rhombohedral GeS in R3m, substitutional O impurity at the S site, 1 in 16
functional: DFT (PBEsol)
lattice constant a: 3.734 Å
lattice parameter c: 9.485 Å
avg. dopant–NN distance (6 neighbors): 2.667 Å
volume change per atom: -0.654 %

Sr2YTaO6 in P21/c
functional: HSE06 hybrid DFT
lattice constant a: 5.797 Å
unit-cell parameter b: 5.878 Å
lattice parameter c: 10.06 Å
calculated density: 6.403 g/cm3
average distance from each atom to its closest neighbor: 2.121 Å
cell angle beta (conventional cell): 125.0 deg

Au5Cu3 in Cmmm, Ni substituting for Au (site 1 of 3), 1 in 20
functional: r2SCAN meta-GGA
remark: doubtful: the k-mesh, or the interpolation on it, may be too coarse
lattice constant a: 7.399 Å
unit-cell parameter b: 8.106 Å
lattice parameter c: 4.037 Å

A15 Nb3Te, substitutional Mg impurity at the Nb site, 1 in 24
functional: r2SCAN meta-GGA
lattice constant a: 5.275 Å
avg. dopant–NN distance (14 neighbors): 3.075 Å
volume change per atom: 0.418 %

CoPt3 in I4/mmm, Zn substituting for Co, 1 in 8
functional: DFT (PBEsol)
lattice constant a: 3.830 Å
lattice parameter c: 7.710 Å
avg. dopant–NN distance (12 neighbors): 2.734 Å
volume change per atom: 0.510 %

wurtzite InSb, substitutional Te impurity at the In site, 25% Te
functional: r2SCAN meta-GGA
lattice constant a: 4.695 Å
lattice parameter c: 7.945 Å
avg. dopant–NN distance (4 neighbors): 3.042 Å
volume change per atom: 7.677 %

monoclinic Mg4Cu2AuGe in C2/m
functional: r2SCAN meta-GGA
lattice constant a: 7.853 Å
unit-cell parameter b: 4.513 Å
lattice parameter c: 7.898 Å
calculated density: 6.223 g/cm3
average distance from each atom to its closest neighbor: 2.736 Å
mean Au–neighbor distance (8 nearest neighbors): 2.761 Å

BaTiO3 in C2221
functional: DFT (PBEsol)
lattice constant a: 5.711 Å
unit-cell parameter b: 9.845 Å
lattice parameter c: 13.90 Å

monoclinic AsOF in Cc
functional: r2SCAN+rVV10
lattice constant a: 4.549 Å
unit-cell parameter b: 9.199 Å
lattice parameter c: 4.556 Å

monoclinic In5AlP4As2 in Pm
functional: r2SCAN meta-GGA
lattice constant a: 5.898 Å
unit-cell parameter b: 4.171 Å
lattice parameter c: 12.50 Å

tetragonal GeSe2 in I-42d
functional: r2SCAN meta-GGA
lattice constant a: 5.960 Å
lattice parameter c: 9.530 Å
experimental value: a = 5.731, c = 9.691 Å (powder X-ray diffraction)

Co2PtNi3 in R-3m
functional: r2SCAN meta-GGA
lattice constant a: 5.055 Å
lattice parameter c: 18.78 Å
calculated density: 11.72 g/cm3
average distance from each atom to its closest neighbor: 2.503 Å
minimum nearest-neighbour distance: 2.496 Å

Cu3AsSe4 in I-42m, P substituting for Se, 1 in 16
functional: r2SCAN meta-GGA
lattice constant a: 5.535 Å
lattice parameter c: 11.04 Å
avg. dopant–NN distance (4 neighbors): 2.245 Å
volume change per atom: -1.264 %

In3AlSb4 in R3m, Te substituting for Sb (site 4 of 4), 1 in 16
functional: r2SCAN meta-GGA
lattice constant a: 4.591 Å
lattice parameter c: 44.91 Å
avg. dopant–NN distance (4 neighbors): 2.939 Å
volume change per atom: 1.331 %

Pt5CdP in P4/mmm
functional: r2SCAN meta-GGA
lattice constant a: 3.935 Å
lattice parameter c: 7.099 Å

monoclinic K2Na3AuO4 in C2/m, substitutional Rb impurity at the K site, 1 in 6
functional: r2SCAN meta-GGA
lattice constant a: 5.763 Å
unit-cell parameter b: 10.57 Å
lattice parameter c: 5.947 Å
avg. dopant–NN distance (4 neighbors): 2.743 Å
volume change per atom: 0.819 %

Hf2IrNi3Si4 in P-4m2, Al substituting for Ni (8-fold site), 1 in 12
functional: r2SCAN meta-GGA
lattice constant a: 3.747 Å
lattice parameter c: 9.873 Å
avg. dopant–NN distance (8 neighbors): 2.537 Å
volume change per atom: 0.811 %

hexagonal YGaO3 in P6_3cm, substitutional P impurity at the Ga site, 1 in 6
functional: HSE06 hybrid DFT
lattice constant a: 6.533 Å
lattice parameter c: 10.84 Å
avg. dopant–NN distance (5 neighbors): 2.093 Å
volume change per atom: 9.120 %

trigonal BaTiP2S8 in P-3, substitutional Si impurity at the P site, 1 in 6
functional: r2SCAN meta-GGA
lattice constant a: 5.979 Å
lattice parameter c: 8.621 Å
avg. dopant–NN distance (4 neighbors): 2.117 Å
volume change per atom: 0.172 %

Y3RuNi2 in P4/mmm
functional: r2SCAN meta-GGA
lattice constant a: 3.377 Å
lattice parameter c: 10.14 Å
calculated density: 6.966 g/cm3
average distance from each atom to its closest neighbor: 2.913 Å
minimum nearest-neighbour distance: 2.909 Å

Ba2SrCaTe4 in P2/m, Br substituting for Te (next to 3 Ba, 2 Ca and 1 Sr), 1 in 16
functional: r2SCAN meta-GGA
lattice constant a: 8.295 Å
unit-cell parameter b: 4.794 Å
lattice parameter c: 8.312 Å
avg. dopant–NN distance (6 neighbors): 3.473 Å
volume change per atom: -0.990 %

hexagonal IrAl3 in P6_3/mmc
functional: r2SCAN meta-GGA
lattice constant a: 4.270 Å
lattice parameter c: 7.745 Å
experimental value: c = 7.756 Å (Na3As type)

NbRu6Al5 in Immm
functional: r2SCAN meta-GGA
lattice constant a: 4.271 Å
unit-cell parameter b: 6.031 Å
lattice parameter c: 12.77 Å
calculated density: 8.425 g/cm3
average distance from each atom to its closest neighbor: 2.592 Å
minimum nearest-neighbour distance: 2.585 Å

L12 TiIr3 in Pm-3m, substitutional Sc impurity at the Ti site, 1 in 8
functional: r2SCAN meta-GGA
lattice constant a: 3.859 Å
avg. dopant–NN distance (12 neighbors): 2.765 Å
volume change per atom: 0.643 %

CrPO5, N substituting for P in a sheet, 1 in 4
functional: r2SCAN meta-GGA
lattice constant a: 5.686 Å
distance between the outermost atomic planes: 5.763 Å
avg. dopant–NN distance (4 neighbors): 1.381 Å
ΔA_atom/A_atom: -3.576 %

rhombohedral RuCo in R-3m
functional: r2SCAN meta-GGA
lattice constant a: 2.629 Å
lattice parameter c: 50.51 Å

CdZn3S2Te2 in P-4m2, I substituting for Te, 1 in 8
functional: r2SCAN meta-GGA
lattice constant a: 4.156 Å
lattice parameter c: 11.87 Å
avg. dopant–NN distance (4 neighbors): 2.914 Å
volume change per atom: 1.795 %

CeIrSn in P-62m
functional: DFT (PBEsol)
lattice constant a: 7.388 Å
lattice parameter c: 4.034 Å
experimental value: a = 7.438, c = 4.076 Å

tetragonal ScHf2Pt9 in P4/mmm
functional: r2SCAN meta-GGA
lattice constant a: 3.997 Å
lattice parameter c: 11.98 Å

Y2Al3Si2 in C2/m
functional: r2SCAN meta-GGA
lattice constant a: 10.17 Å
unit-cell parameter b: 4.040 Å
lattice parameter c: 6.611 Å
calculated density: 3.925 g/cm3
average distance from each atom to its closest neighbor: 2.636 Å
cell angle beta (conventional cell): 101.2 deg
experimental value: a = 10.22, b = 4.035, c = 6.617 Å (X-ray diffraction, on the paper's own axes)

HP3-SiS2, substitutional Mo impurity at the Si site, 1 in 8
functional: r2SCAN meta-GGA
lattice constant a: 5.551 Å
lattice parameter c: 8.938 Å
avg. dopant–NN distance (4 neighbors): 2.252 Å
volume change per atom: 3.016 %

In2Ga3P4As in Cm
functional: r2SCAN meta-GGA
lattice constant a: 13.29 Å
unit-cell parameter b: 3.998 Å
lattice parameter c: 9.845 Å